crystal & symmetry & case & functional & remark & result & lab value \\
\hline
Bi3SbO7 & P-1 & - & HSE06@PBE & - & theoretical band gap 3.31 eV & band gap 2.71 eV (powder, UV-vis diffuse reflectance) \\
CuRu$_{2}$Co & P-6m2, no. 187 & - & PET-OMat-S (machine-learned potential) & - & elastic constant C44 91.24 GPa; Poisson's ratio (Hill average) 0.277; longitudinal speed of sound in a polycrystal 5.821 km/s; transverse speed of sound in a polycrystal 3.232 km/s; elastic Debye temperature 459.3 K & - \\
ordered Ta$_{0.5}$Nb$_{0.5}$N & C2/m, no. 12 & biaxially strained by -3% in the (001) plane & revPBE & - & density of states within about 0.2 eV of the Fermi level 0.174 states/eV per atom & - \\
silicon dioxide & Pna2$_{1}$, no. 33 & - & DFT-PBEsol & doubtful: it includes the strain energy of another functional's geometry & formation energy -2.87 eV/atom & SiO2 (phase not stated): formation enthalpy -909 kJ/mol (from combustion enthalpy of the element) \\
ScNbSi2 & Pmc21 & - & PET-OMat-S (machine-learned potential) & - & volume 16.5 Å³/atom & - \\
Fe$_{2}$RuTiO$_{6}$ & R3, no. 146 & - & DFT-PBE & - & magnetic moment 0.00 μB/atom & - \\
wurtzite beryllia & P6$_{3}$mc, no. 186 & biaxially strained by -1% in the (0001) plane & DFT-PBEsol & - & lowest optical phonon at the zone centre (negative if imaginary) 320.9 cm⁻¹; mean electronic relative permittivity 3.122 & unstrained BeO (alpha, P63mc): electronic permittivity 3 (300 K, approximate) \\
Ti6CN5 & P2/m & +3.38% shear strain between [010] and [100] & DFT-PBEsol & - & density of states within about 0.4 eV of the Fermi level 0.376 states/eV per atom; energy relative to the unstrained cell 6.950 meV/atom; shear stress 6.956 GPa & - \\
ordered Sn$_{0.5}$Si$_{0.5}$O$_{2}$ & Cmmm, no. 65 & biaxially strained by -1% in the (001) plane & DFT-PBEsol & - & electron effective mass 0.28 m_e & - \\
CdLaLiP$_{2}$ & Pmmm, no. 47 & - & PET-OMat-S (machine-learned potential) & - & shear modulus (Hill average) 32.28 GPa; Young's modulus (Hill average) 81.59 GPa; Poisson's ratio (Hill average) 0.264; longitudinal speed of sound in a polycrystal 4.376 km/s; transverse speed of sound in a polycrystal 2.478 km/s; elastic Debye temperature 301.1 K & - \\
VGdB$_{4}$ & Pbam, no. 55 & - & PBE+U & - & lattice constant a 6.039 Å; lattice constant b 11.70 Å; lattice constant c 3.482 Å & - \\
NbTiO$_{4}$ & P-4m2, no. 115 & - & DFT-PBEsol & - & magnetic moment 0.00 μB/atom & - \\
ordered Mg$_{0.25}$Cd$_{0.5}$Hg$_{0.25}$Se & Pmm2, no. 25 & - & GLLB-SC & doubtful & hole mass (harmonic mean over directions) 0.288 m_e & - \\
cubic gallium(III) phosphide & - & - & HSEsol & - & theoretical band gap 2.26 eV & band gap 2.26 eV (cubic, 300 K) \\
w-BN & P63mc & - & DFT-PBE & without LO-TO splitting & highest zone-center phonon 1111 cm-1 & BN (hexagonal, AA' stacking, P63/mmc): highest zone-centre phonon 1366 cm⁻¹ (Raman spectroscopy) \\
ordered Ga$_{0.5}$In$_{0.5}$As$_{0.5}$Sb$_{0.5}$ & R3m, no. 160 & +3% strain applied along the [0001] axis & DFT (LDA) & - & energy relative to the unstrained cell 7.426 meV/atom; uniaxial stress, positive in tension 2.923 GPa & - \\
Pt$_{2}$Cr$_{3}$Re$_{3}$ & Amm2, no. 38 & - & DFT-PBEsol & - & formation energy -0.12 eV/atom & - \\
ReW$_{2}$O$_{9}$ & Cmmm, no. 65 & +1.5% strain applied along the [100] axis & DFT-PBE & - & theoretical band gap 0.00 eV & - \\
chromium dibromide & P-1, no. 2 & biaxially strained by +1% in the (001) plane & PBE+D3(BJ) & - & hole mass (harmonic mean over directions) 2.229 m_e; largest spin moment on one atom 3.391 μB; energy relative to the unstrained cell 0.686 meV/atom; mean in-plane stress, positive in tension 0.562 GPa & - \\
ordered AlP$_{0.5}$As$_{0.5}$ & P3m1, no. 156 & biaxially strained by +3% in the (0001) plane, cell otherwise fixed & HSE06@PBE & - & theoretical band gap 2.18 eV & - \\
ordered Hf$_{0.6}$Ti$_{0.4}$N & R-3m, no. 166 & biaxially strained by -0.75% in the (0001) plane & DFT-PBEsol & - & volume 10.5 Å³/atom & - \\
NaH$_{2}$PO$_{3}$Te & Cm, no. 8 & - & MACE-MPA-0 (machine-learned potential) & doubtful: it relaxed to a cell whose proportions differ from the given one's by over 8% & volume 16.4 Å³/atom & - \\
Pb2HfTiO6 & R3m & - & BLYP & - & theoretical band gap 2.67 eV & - \\
MoTa & Cmmm, no. 65 & biaxially strained by +1.5% in the (100) plane & DFT-PBE & - & longest distance from Mo to its first shell of neighbours 2.855 Å; strain normal to the (100) plane -1.260 % & - \\